InK2NaP2 (Ibam) by r2SCAN+rVV10 => electron occupation of the 3p subshell per potassium atom 6.0, occupied K 3p band centre relative to the VBM -14.45 eV, electron occupation of the 5s subshell per indium atom 1.0, occupied In 5s band centre relative to the VBM -5.61 eV, electron occupation of the 5p subshell per indium atom 1.9, electron occupation of the 3p subshell per phosphorus atom 4.4
Au2Nb4Ta3 (C2/m) by r2SCAN => intensity reflection coefficient at 450 nm 55 %, intensity reflection coefficient at 550 nm 59 %, intensity reflection coefficient at 633 nm 62 %, intensity reflection coefficient at 650 nm 63 %
MnTa2 (I4/mmm) by r2SCAN => C11 430 GPa, C12 124 GPa, C13 159 GPa, C33 379 GPa, C44 103 GPa, C66 90.3 GPa
r-BN by HSE06 => computed lowest direct bandgap 6.11 eV, computed SOC-corrected band gap 5.40 eV; vs experiment: optical gap = 5.95 eV (3-layer polytype, 8 K, micro-photoluminescence); BN (hexagonal (layered), P63/mmc): smallest direct gap = 6.42 eV (film, 300 K, photocurrent excitation spectroscopy)
GeHfMn (P-62m) by r2SCAN => relative change in magnetic moment per unit volumetric strain, (dM/M)/(dV/V) 1.00, bulk modulus (K) 125 GPa
IrS2 (Pnma) by r2SCAN => pressure derivative of the band gap 11.3 meV/GPa, computed dE_g/d ln V -1.54 eV, computed a_V (lowest direct gap) -1.59 eV, bulk modulus (K) 137 GPa
Ca2FePt2 (Immm) by r2SCAN => largest sphere-integrated spin magnetic moment 3.14 Bohr magnetons
Br2F6RuTl3 (C2/m) by r2SCAN => shortest Ru–F distance 1.88 Å, shortest Tl–F distance 2.89 Å, shortest Tl–Br distance 3.15 Å